Simulation summary

mBEEF run on Bi2CuIn4NiPd2 (No. 156), superlattice period 1 + 1 (remark: doubtful: it includes the strain energy of another functional's geometry) finished: formation enthalpy = -0.19 eV per atom
HSE run on Ga2Mn2Se5, nanosheet, two monolayers stacked with a 180° twist, selenium above deeper-lying selenium finished: maximum atom-resolved spin moment = 4.596 μ_B
r²SCAN run on La2Au8InAg (P-4m2), 2 + 2 superlattice finished: density of electronic states g(E) within roughly 0.4 eV on either side of the Fermi level = 0.411 states/eV per atom
HSE run on Pt2B (P4/mmm) finished: volume = 12.8 Å³ per atom
HSE06+D3(BJ) run on GaNi3Te2, nanosheet, bilayer, 180° twist, Te on top of Te finished: density of electronic states g(E) within roughly 0.2 eV on either side of the Fermi level = 0.404 states/eV per atom
r²SCAN run on CoNiSi2 (No. 11), superlattice period 4 + 4 finished: magnetization M = 0.13 μB/atom
WC run on bismuth niobate (No. 36) finished: conduction-band effective mass = 0.68 m_0
r²SCAN run on ordered Cs0.5K0.5AuCl4 (No. 5), superlattice period 1 + 1 finished: volume = 30.2 Å³ per atom
PET-OMAD-S (machine-learned potential) run on CaLaTe2 (P4/mmm) finished: volume = 32.0 Å³ per atom
OFR2 run on BiSbTa2Zr4 (No. 123), superlattice period 2 + 2 finished: density of electronic states g(E) within roughly 0.4 eV on either side of the Fermi level = 0.662 states/eV per atom
r²SCAN run on ordered Mg0.5Zn0.5O (No. 123), superlattice period 1 + 1 finished: computed band gap = 2.32 eV [observed: Mg0.5Zn0.5O (alloy): band gap 4.5 eV (film)]
EAM (force field) run on W8CoNi (P4/n), 2 + 2 superlattice finished: volume = 15.3 Å³ per atom
PET-MAD-S 1.6 (machine-learned potential) run on YOs2 (Fd-3m) finished: polycrystalline longitudinal sound velocity = 4.069 km s⁻¹, S-wave velocity of the polycrystalline material = 1.858 km s⁻¹, Debye temperature (elastic) = 238.2 K [observed: YOs2 (hexagonal Laves C14, MgZn2-type, P63/mmc): Debye temperature 291 K (calorimetric, low-temperature heat capacity)]
GGA-PBEsol run on ordered AlAs0.5P0.5 (No. 164), superlattice period 2 + 2 finished: density of electronic states g(E) within roughly 0.4 eV on either side of the Fermi level = 0.204 states/eV per atom
MACE-MPA-0 (machine-learned potential) run on CaGeNi2Si (No. 129) finished: formation enthalpy = -0.58 eV per atom
GGA-PBEsol run on FMgPSr (No. 129) finished: formation enthalpy = -2.07 eV per atom
r²SCAN run on rutile niobium dioxide finished: volume = 11.8 Å³ per atom [observed: NbO2 (I41/a): volume 11.59 Å³/atom (diffraction)]
r²SCAN run on Nb5Cu (Cmmm) finished: volume = 17.0 Å³ per atom
r²SCAN+rVV10 run on Ga2SSe2 (No. 109) finished: threshold energy for strong absorption (10 per micrometer) = 3.423 eV, optical reflectivity at a wavelength of 589 nm = 19.93 %, real refractive index (589 nm) = 2.613, extinction coefficient at 589 nm = 0.002, real refractive index (193 nm) = 2.201, extinction coefficient at 193 nm = 1.996
r²SCAN run on BaSb2 (No. 11) finished: volume = 36.2 Å³ per atom
r²SCAN run on Pd5Ta (No. 12) finished: formation enthalpy = -0.40 eV per atom
evGW0@r²SCAN run on indium(I) chloride (No. 225) finished: computed band gap = 2.16 eV
SevenNet-0+D3(BJ) (machine-learned potential) run on AgBiS3Sr (No. 11) finished: bulk modulus B0 = 48 GPa
HSE run on AlCo2FeGaHfIr2 (No. 115), superlattice period 1 + 1 finished: computed band gap = 0.00 eV
PET-OMat-S (machine-learned potential) run on Ag3Pt (No. 221) finished: volume = 17.0 Å³ per atom
PET-OMat-S (machine-learned potential) run on Ti4NiPt (P4/mmm), 1 + 1 superlattice finished: Voigt–Reuss–Hill shear modulus = 54.36 GPa, polycrystalline Young's modulus (Hill) = 144.9 GPa, Voigt-Reuss-Hill Poisson ratio ν_VRH = 0.333, polycrystalline longitudinal sound velocity = 5.204 km s⁻¹, S-wave velocity of the polycrystalline material = 2.605 km s⁻¹, Debye temperature (elastic) = 349.8 K
LDA run on SrMg2Au (Cmcm) finished: density of electronic states g(E) within roughly 0.4 eV on either side of the Fermi level = 0.543 states/eV per atom
GGA-PBEsol run on AgAuIn4 (P-6m2), 1 + 1 superlattice finished: formation enthalpy = -0.05 eV per atom
r²SCAN run on ordered Cs0.5Rb0.5CN (No. 7), superlattice period 2 + 2 finished: threshold energy for strong absorption (10 per micrometer) = 6.340 eV, optical reflectivity at a wavelength of 589 nm = 5.784 %, real refractive index (589 nm) = 1.633, extinction coefficient at 589 nm = 0.000, real refractive index (193 nm) = 2.137, extinction coefficient at 193 nm = 0.199
r²SCAN run on IrRhSi2 (Pmn21), 2 + 2 superlattice finished: density of electronic states g(E) within roughly 0.4 eV on either side of the Fermi level = 0.307 states/eV per atom
AM05 run on AuCuInZr3 (No. 123), superlattice period 1 + 1 finished: density of electronic states g(E) within roughly 0.4 eV on either side of the Fermi level = 0.936 states/eV per atom
HSE run on ordered Cs0.5Rb1.5PtBiSb (No. 8), superlattice period 2 + 2 finished: formation enthalpy = -0.52 eV per atom